DFT results

## ordered Sc0.2Ga0.8N [I-4m2, #119]
r²SCAN results
atomic volume: 12.0 Å³/atom

## 3R-MoSe2 [R3m, #160], +0.75% uniaxial strain parallel to [11-20]
GFN1-xTB (tight binding) results
atomic volume: 20.3 Å³/atom

## CaPt2Zn3 [P6/mmm]
PET-MAD-S 1.6 (machine-learned potential) results
atomic volume: 17.4 Å³/atom

## In3SeS [P2/m, #10]
N12 results
atomic volume: 25.5 Å³/atom

## Pb6CdSe7 [I4/mmm], +0.5% biaxial strain in the (110) plane
MACE-MPA-0 (machine-learned potential) results
atomic volume: 29.6 Å³/atom

## TaRu3Ge2 [P4/mmm, #123], -1.6% uniaxial strain parallel to [001]
PBEsol results
atomic volume: 14.1 Å³/atom

## Mg2Cd3ZnS6 [C222, #21]
r²SCAN results
atomic volume: 23.4 Å³/atom

## Zn3TeS2 [I2_12_12_1, #24], ε_biax = +1% in the (001) plane
LDA results
atomic volume: 19.6 Å³/atom

## ordered ZnS0.25Te0.75 [Amm2, #38]
PBEsol results
atomic volume: 25.7 Å³/atom

## TaCo2Al [Fm-3m], -0.75% biaxial strain in the (001) plane
r²SCAN results
atomic volume: 12.9 Å³/atom

## Pd3TeSe [R3, #146]
r2SCAN+SOC results
atomic volume: 20.1 Å³/atom

## V2MoCr [F-43m], -1.5% biaxial strain in the (001) plane
HSE06 results
atomic volume: 12.8 Å³/atom

## ordered Zn0.5Hg0.5Te [P3m1, #156], ε_biax = -1.5% in the (11-20) plane
HSE06 results
atomic volume: 31.6 Å³/atom

## V2Ru [P4/mmm, #123]
PBEsol results
atomic volume: 13.0 Å³/atom

## CsAg2CeCl6 [R3]
PBE0 results
atomic volume: 30.4 Å³/atom

## Sc3InO [Pm-3m, #221]
PBEsol results
atomic volume: 17.0 Å³/atom

## Zn2SSe [P3m1], -0.5% biaxial strain in the (0001) plane
r²SCAN results
atomic volume: 21.0 Å³/atom

## ordered Rb2S0.5Se0.5 [P4/mmm, #123], ε_biax = +1% in the (001) plane
PET-MAD-S 1.6+D3(BJ) (machine-learned potential) results
atomic volume: 40.5 Å³/atom

## monoclinic AlNbO4
LDA results
atomic volume: 11.4 Å³/atom

## ordered ZnSe0.5Te0.5 [P3m1, #156]
r²SCAN results
atomic volume: 25.6 Å³/atom

## Cu2Ga2GeO6 [C2/m, #12], external pressure of 9 GPa
r²SCAN results
atomic volume: 11.0 Å³/atom

## GaSnSb [P-3m1, #164]
LDA results
atomic volume: 29.7 Å³/atom

## ordered AlP0.8Sb0.2 [I-4, #82]
HISS results
atomic volume: 21.8 Å³/atom

## IrCo2Al2Ga [I4/mmm]
HSE03 results
remark: doubtful
atomic volume: 12.4 Å³/atom

## SiSSe [Cmmm, #65], external pressure of 4 GPa
r2SCAN+D3(BJ) results
atomic volume: 21.2 Å³/atom

## Pd4Ag [R-3m, #166]
PET-OMat-S (machine-learned potential) results
atomic volume: 15.7 Å³/atom

## Zn3MoN4 [I-42m, #121]
LDA results
atomic volume: 11.7 Å³/atom
observed: Zn3MoN4 (Pmn21): volume 12.33 Å³/atom (295 K, diffraction)

## ScIn2SbTe6 [Pm, #6]
LDA results
atomic volume: 32.5 Å³/atom

## La2Sc [Cmcm, #63]
SG4 results
atomic volume: 31.0 Å³/atom

## ordered TlGaS1.5Te0.5 [P3m1, #156], external pressure of 1.5 GPa
MACE-MPA-0+D3(BJ) (machine-learned potential) results
atomic volume: 25.9 Å³/atom

## Ga4Al2N4SbP [Cm, #8], ε_biax = +3% in the (100) plane
r²SCAN results
atomic volume: 15.3 Å³/atom

## Hf2TiAlC4 [Pmmm, #47]
r²SCAN results
atomic volume: 11.4 Å³/atom